Simulation summary

Formula & Symmetry & System & Method & Remark & Result & experiment \\
\hline
TiSn$_{3}$S$_{4}$Se$_{4}$ & R3m, No. 160 & - & r²SCAN & - & effective mass of electrons 0.54 m0 & - \\
MnAu$_{2}$ & I4/mmm, No. 139 & (001) surface, 13.0 Å film & PBE & doubtful: it includes the strain energy of another functional's geometry & surface energy per unit area 1.19 J/m2 & - \\
Pt2Ga3 & - & (0001) film, about 10 Å thick, with Ge for the outermost Ga & RPBE & - & density of states within about 0.2 eV of the Fermi energy 0.482 states/eV per atom & - \\
Sc$_{2}$BiO$_{4}$Br & P4/mmm, No. 123 & (101) surface, 10.8 Å film & PBEsol & - & E$_{vac}$ − E$_{CBM}$ 2.94 eV & - \\
zinc-blende gallium(III) antimonide & - & (110) surface, 13.2 Å film & PET-OMat-S (machine-learned potential) & - & surface energy per unit area 0.44 J/m2 & - \\
Si$_{6}$CSn$_{2}$Ge$_{3}$ & Cm, No. 8 & - & PBE & - & average distance between each Sn atom and its closest neighbour 2.588 Å; average distance between each Ge atom and its closest neighbour 2.336 Å & - \\
TiSnS$_{4}$ & C2/m, No. 12 & substitutional Ga impurity at the Ti site, 25% Ga & PBEsol & doubtful & density of states within about 0.4 eV of the Fermi energy 0.301 states/eV per atom & - \\
BiSb$_{3}$Se$_{4}$Te$_{2}$ & Pm, No. 6 & two-dimensional crystal, 2 layers & PBE+D3(BJ) & - & mean nearest-neighbour (NN) spacing 2.853 Å; thickness between the outermost atoms 16.84 Å; average spacing between neighboring layers 9.629 Å & - \\
Al$_{3}$PAs$_{2}$ & P3m1, No. 156 & neutral interstitial O, 36-atom cell, from the pure elements & PBEsol & doubtful: it includes the strain energy of another functional's geometry & E$_{f}$ -1.75 eV & - \\
K$_{4}$SeTe & R$\bar{3}$m, No. 166 & - & PBEsol+D3(BJ) & - & calculated band gap E$_{g}$ 2.01 eV & - \\
half-Heusler VCoSb & - & - & PBEsol & - & a 5.746 Å & a = 5.803 Å \\
Y$_{4}$AsPS$_{3}$ & P$\bar{6}$m2, No. 187 & - & LDA & - & mass density 4.372 g cm⁻³; mean nearest-neighbour (NN) spacing 2.688 Å; a 8.067 Å; lattice constant c 3.758 Å; average distance from P to its 6 nearest neighbors 2.993 Å; average distance from As to its 6 nearest neighbors 2.992 Å & - \\
15R-carborundum & R3m, No. 160 & neutral Si-on-C antisite (site 2 of 5), 40-atom cell, C-rich & PBE+D3(BJ) & doubtful: it includes the strain energy of another functional's geometry & E$_{f}$ 5.12 eV & - \\
4H-NbSe2 & P-6m2 & S substituting for Se (site 2 of 4), 1 in 24 & GFN1-xTB (tight binding) & - & density of states within about 0.4 eV of the Fermi energy 1.056 states/eV per atom & - \\
In2O3 & Pbcn & (010) surface, 8.3 Å film & r2SCAN+D3(BJ)-ATM & - & E$_{vac}$ − E$_{CBM}$ 5.73 eV & In2O3 (Ia-3): electron affinity 4.5 eV \\
Si$_{5}$C$_{3}$ & P$\bar{4}$3m, No. 215 & substitutional In impurity at the Si site (next to 4 Si), 1 in 20 & PBEsol & doubtful: the moment doesn't fit the electron count, so bands are partly filled on this k-mesh & net spin magnetisation per cell 0.852 Bohr magnetons; largest on-site spin moment 0.072 Bohr magnetons & - \\